Calculated properties

Compound & Space group & Case & measured & Theory & Remark & Result \\
\hline
Cs$_3$SeO$_4$F & I4/mcm, tetragonal & - & - & HSE06 & - & calculated smallest direct gap 6.169 eV \\
K$_2$LiGaF$_6$ & Fm$\bar{3}$m, cubic & under 10 GPa pressure & - & revPBE0 & - & calculated smallest direct gap 10.55 eV \\
Sc$_3$AlO$_6$ & R3, rhombohedral & - & - & SCAN & - & calculated smallest direct gap 4.996 eV \\
potassium astatide & Fm$\bar{3}$m, cubic & - & - & DSH & - & calculated smallest direct gap 5.254 eV \\
ordered Ge$_{0.4}$Sn$_{0.6}$S$_{1.2}$Se$_{0.8}$ & P3m1, trigonal & - & - & LDA & doubtful: the gap is so narrow that the bands may be crossed or inverted & calculated smallest direct gap 0.622 eV \\
C$_6$H$_{11}$AuCl$_2$S$_3$ & P2$_1$2$_1$2$_1$, orthorhombic & ε_[001] = +2%, uniaxial & - & rVV10 & - & calculated smallest direct gap 3.009 eV \\
Y2Si2O7 & P21/m & +2% biaxial strain in the (001) plane, other dimensions held & - & r²SCAN & - & calculated smallest direct gap 5.902 eV \\
BaP$_2$O$_4$H$_4$ & Ccce, orthorhombic & ε_[001] = +1%, uniaxial & - & GW (G0W0 from PBEsol) & - & calculated smallest direct gap 7.658 eV \\
cuprous nitride & Pm$\bar{3}$m, cubic & - & Cu3N (Pm-3m): smallest direct gap = 2.21 eV (film, deposited in pure N2 at 3.5 Pa, Tauc plot) & PBEsol & doubtful: the gap is so narrow that the bands may be crossed or inverted & calculated smallest direct gap 0.555 eV \\
C$_{14}$H$_{14}$N$_4$O$_6$ & P$\bar{1}$, triclinic & under 3 GPa pressure & - & rVV10 & - & calculated smallest direct gap 1.927 eV \\
stannite CZGSe & - & +0.75% isotropic strain within the (110) plane & unstrained Cu2ZnGeSe4 (I-4): band gap = 1.38 eV (powder, diffuse reflectance) & r²SCAN & doubtful: the gap is so narrow that the bands may be crossed or inverted & calculated smallest direct gap 0.036 eV \\
calcium zinc oxysulfide & P6$_3$mc, hexagonal & - & band gap = 3.7 eV (experimental value quoted from Sambrook et al. 2007) & HSE06 & - & calculated smallest direct gap 4.131 eV \\
Pb$_5$Hg$_2$Se$_2$Te$_5$ & R3m, rhombohedral & - & - & r²SCAN & - & calculated smallest direct gap 0.400 eV \\
phosphorus & R$\bar{3}$m, rhombohedral & under 2 GPa pressure & P (A17, Cmce) at ambient pressure: band gap = 0.3 eV & DD-r2SCANH & - & calculated smallest direct gap 3.359 eV \\
Nb$_3$TeI$_7$ & P3m1, trigonal & ε_[11$\bar{2}$0] = -0.8%, uniaxial & - & r2SCANh & - & calculated smallest direct gap 1.165 eV \\
SrMg5P4 & P-3m1 & - & - & PBEsol & - & calculated smallest direct gap 1.823 eV \\
Y$_3$Sc$_3$Al$_2$N$_8$ & R3m, rhombohedral & ε_[1$\bar{1}$00] = -0.75%, uniaxial & - & HSE06 & - & calculated smallest direct gap 1.822 eV; energy relative to the unstrained cell 0.603 meV/atom; uniaxial stress, positive in tension -2.222 GPa \\
Mg$_3$PbZn$_2$S$_6$ & P1, triclinic & - & - & PBEsol0 & - & calculated smallest direct gap 3.719 eV \\
Pb$_3$SnTe$_4$ & C2/m, monoclinic & +0.5% isotropic strain within the (001) plane & - & HSE06 & - & calculated smallest direct gap 0.921 eV \\
Si3Ge5O16 & P1 & - & - & HSE06 & - & calculated smallest direct gap 6.083 eV; hole mass (harmonic mean over directions) 3.499 m_e \\
B$_3$AlAs$_4$ & Amm2, orthorhombic & - & - & B3LYP & - & calculated smallest direct gap 2.064 eV \\
IrBiS & P213 & -3.6% uniaxial strain along [001], other dimensions held & - & PBEsol & - & calculated smallest direct gap 1.000 eV \\
C$_2$H$_4$FNS & P$\bar{1}$, triclinic & under 1 GPa pressure & - & PBEsol+D3(BJ) & - & calculated smallest direct gap 2.910 eV \\
K$_2$Ga$_3$ & I4/mmm, tetragonal & - & - & HSE06 & - & calculated smallest direct gap 0.869 eV \\